monoclinic Li3In(BO3)2 [#14] by r2SCAN shifted to the HSE06 gap → n(589 nm) at 47° from c 1.65, refractive index along the b axis at 589 nm 1.70, real part of the refractive index at 589 nm with the electric field 21° off the a axis 1.71
monoclinic Cs2Li2SnBr6 [#12] by r2SCAN meta-GGA → non-SOC r2SCAN band gap 3.25 eV
tetragonal Ba2Ag7In [#115] by r2SCAN meta-GGA → spectral width of the hyperbolic regime 0.00 eV, mean imaginary part of the interband dielectric function from 800 to 2500 nm 37
rhombohedral Pt2AuGe4 [#166] by r2SCAN meta-GGA → electronic density of states N(E_F) with SO coupling 0.30 per eV per atom
tetragonal YCu2AlGe [#107] by r2SCAN meta-GGA → Bader partial charge averaged over Y sites 1.69 e, Bader partial charge averaged over Cu sites -0.83 e, Bader partial charge averaged over Al sites 1.18 e, Bader partial charge averaged over Ge sites -1.20 e
Ni14PtAl [Amm2] by r2SCAN meta-GGA → magnitude of the Pt spin magnetic moment with spin-orbit coupling 0.20 μB, total spin mag. moment incl. SO coupling 9.43 μB per formula unit
tetragonal ThV4O12 [#142] by HSE06 hybrid DFT → theoretical min. direct gap 4.25 eV, theoretical energy gap including spin-orbit interaction 4.25 eV, theoretical smallest direct gap including spin–orbit coupling (SOC) 4.26 eV
tetragonal Mn6NiPt [#123] by r2SCAN meta-GGA → zz component of the Ni electric-field-gradient tensor in its principal axis system 0.02 ×10²¹ V/m²
B4 zinc(II) oxide by r2SCAN meta-GGA → zz component of the Zn electric-field-gradient tensor in its principal axis system 0.50 ×10²¹ V/m², electric field gradient asymmetry η at the zinc nucleus 0.00, absolute value of the nuclear quadrupole coupling constant of zinc 1.48 MHz, highest nuclear quadrupole resonance frequency of zinc 0.445 MHz, zz component of the O electric-field-gradient tensor in its principal axis system -0.154 ×10²¹ V/m², electric field gradient asymmetry η at the oxygen nucleus 0.00 [lab value: quadrupole coupling 2.406 MHz (for Zn, for ⁶⁷Zn, at 296 K, by nuclear magnetic resonance, on a single crystal)]
orthorhombic ordered Hf0.5Zr0.5Si2 [#38] by r2SCAN meta-GGA → bare conduction-electron plasma energy E_p 3.81 eV, smallest principal Drude plasma energy ħω_p 2.64 eV, lowest bulk plasmon energy 18.57 eV, total solar absorptance of an opaque surface 46 %, luminous transmittance of a 10 nm thick film 18 %, spectral width of the hyperbolic regime 0.00 eV
cubic TiPdPtGa [#216] by r2SCAN meta-GGA → wavelength of the dip in reflectivity 440 nm, reflectivity at the dip wavelength 36 %
monoclinic Na5IrO6 [#12] by r2SCAN meta-GGA → magnitude of the Ir spin magnetic moment with spin-orbit coupling 0.72 μB, total spin mag. moment incl. SO coupling 1.87 μB per formula unit
monoclinic Cs2SrV2O7 [#15] by r2SCAN meta-GGA → average QTAIM atomic volume of Cs 35.0 Å³, average QTAIM atomic volume of Sr 17.8 Å³, average QTAIM atomic volume of V 7.5 Å³, average QTAIM atomic volume of O 18.4 Å³
HgCrIO6 [P312] by HSE06 hybrid DFT → theoretical min. direct gap 2.03 eV, theoretical energy gap including spin-orbit interaction 1.90 eV
KBa2ReN4 [P21] by r2SCAN shifted to the HSE06 gap → long-wavelength limit of the optical refractive index n_∞ 2.24, high-frequency dielectric constant ε_∞ 5.01, n(589 nm) 2.34, long-wavelength Δn 0.045, Δn(589 nm) 0.057, Abbe number (ν_d) 15
tetragonal Ti2TaPtN [#123] by r2SCAN meta-GGA → magnitude of the Ti spin magnetic moment with spin-orbit coupling 0.25 μB, total spin mag. moment incl. SO coupling 1.06 μB per formula unit